First-principles data

zinc-blende silicon carbide
functional: optB86b-vdW
transverse optical phonon frequency at the Γ point: 780 cm-1
lab value: zone-centre TO phonon = 796 cm⁻¹ (3C, bulk value)

orthorhombic Cr3B4 [Immm]
functional: revPBE
cell volume per atom: 8.1 Å3/atom
lab value: volume = 8.20 Å³/atom (diffraction)